Calculated properties

| Crystal | Space group | System | measured | Functional | Remark | Result |
|---|---|---|---|---|---|---|
| ZrSn2O6 | P-31m, #162 | - | - | PBEsol | without LO-TO splitting | highest zone-center phonon 697 cm-1 |
| BaLaIr2Ge2 | P4mm | - | - | HSE12s | doubtful: it relaxed to a cell whose proportions differ from the given one's by over 8% | computed band gap 0.00 eV |
| iron disilicide | P4/mmm, #123 | - | - | PBEsol | - | density of states within about 0.4 eV of the Fermi level 0.404 states/eV per atom |
| Sc2Ni5RhB4 | Cmmm, #65 | - | - | HSE06 | - | formation energy -0.54 eV/atom |
| Ba2Ir2RhAuB4 | C222, #21 | - | - | vdW-DF3-opt2 | - | computed band gap 0.00 eV |
| RuAu5 | Cmmm, #65 | - | - | PBEsol | - | lowest optical phonon at the zone centre (negative if imaginary) 81.17 cm⁻¹ |
| V2Ru3 | I4/mmm, #139 | - | - | AM05 | - | formation energy -0.12 eV/atom |
| Cs4TeHI | I4mm | - | - | PBEsol | - | mean electronic relative permittivity 3.691; long-wavelength refractive index (mean over directions) 1.921; birefringence (extraordinary less ordinary index) -0.020 |
| Pt2NiAl | P4/mmm | - | - | r2SCAN | - | computed band gap 0.00 eV |
| TiTa2Ru | I4/mmm | - | - | PET-MAD-S 1.6 (machine-learned potential) | - | bulk modulus 173 GPa |
| La2CdAl7 | P4mm, #99 | - | - | PET-OMAD-S (machine-learned potential) | - | formation energy -0.26 eV/atom |
| K3YV2O8 | P-3m1 | on the lattice of K3ScV2O8 | - | PBEsol | - | computed band gap 3.37 eV |
| ordered Mg0.125Cd0.25Zn0.625O | P3m1, #156 | - | - | r2SCAN | - | hole mass (harmonic mean over directions) 0.765 m_e |
| Al3PSb2 | Imm2, #44 | +3% isotropic strain within the (001) plane | - | PET-OMat-S (machine-learned potential) | - | energy relative to the unstrained cell 12.67 meV/atom; mean in-plane stress, positive in tension 2.443 GPa |
| Ir2Ag5 | C2/m, #12 | - | - | r2SCAN | - | formation energy 0.34 eV/atom |
| Ti2Cr | Cmcm, #63 | -2.4% uniaxial strain parallel to [010] | - | MN15-L | - | density of states within about 0.2 eV of the Fermi level 1.211 states/eV per atom |
| Mg2HgZn2Te5 | R3m | at 2 GPa | - | HSE06 | - | change in volume -4.316 % |
| Pb7Si | R3m | - | - | r2SCAN | - | volume 38.9 Å³/atom |
| Au7Ge | Fm-3m, #225 | - | - | HSE06 | - | bulk modulus 134 GPa |
| Ag3Pt5 | Amm2, #38 | - | - | r2SCAN | - | lowest optical phonon at the zone centre (negative if imaginary) 47.39 cm⁻¹ |
| Al2CS | P-4m2, #115 | pressurized to 3 GPa | - | M11 | - | computed band gap 5.83 eV |
| CsYIn2Br5Cl | P1, #1 | - | - | PBEsol | - | volume 38.7 Å³/atom |
| HfTaMn2 | P4/mmm, #123 | - | - | r2SCAN | - | lattice constant a 3.089 Å; lattice constant c 6.213 Å; density 13.15 g/cm³; mean distance to the nearest neighbour 2.659 Å; mean distance from Hf to its 8 nearest neighbours 2.724 Å |
| gold | - | +0.75% uniaxial strain parallel to [111] | unstrained Au (Fm-3m): volume 16.96 Å³/atom (diffraction) | r2SCAN+D4 | doubtful: the k-mesh, or the interpolation on it, may be too coarse | volume 17.4 Å³/atom |
| GaAlNSb | Pmc21, #26 | - | - | PBEsol | - | bulk modulus 88 GPa |
| CuSn2 | C2/m, #12 | - | - | LDA (VWN) | - | density of states within about 0.2 eV of the Fermi level 0.367 states/eV per atom |
| Bi2SbS | R-3m | - | - | r2SCAN | - | volume 28.6 Å³/atom |
| CsBiTe2 | R-3m, #166 | - | - | PBEsol | - | volume 39.7 Å³/atom |
| Mg4ZnCdSe6 | P1, #1 | - | - | PBEsol | - | hole mass (harmonic mean over directions) 0.403 m_e; shear modulus (Hill average) 16.51 GPa; Young's modulus (Hill average) 44.65 GPa; highest zone-centre vibration of the computed cell 295.1 cm⁻¹; energy of mixing from Mg2CdSe3 and Mg2ZnSe3 in the Cc structure 2.272 meV/atom; Poisson's ratio (Hill average) 0.353 |
| Fe5CoAl3Si3 | Imm2, #44 | - | - | r2SCAN | - | density 6.540 g/cm³; mean distance to the nearest neighbour 2.388 Å; lattice constant a 3.920 Å; lattice constant b 11.76 Å; lattice constant c 5.548 Å; mean distance from Co to its 8 nearest neighbours 2.418 Å |
| As2SnSe5 | P1, #1 | - | - | optB88-vdW | - | volume 31.2 Å³/atom |
| Cs2LiGaCl6 | P-3m1, #164 | - | - | r2SCAN | - | lowest optical phonon at the zone centre (negative if imaginary) 40.14 cm⁻¹; mean electronic relative permittivity 2.784; long-wavelength refractive index (mean over directions) 1.669; birefringence (extraordinary less ordinary index) 0.005 |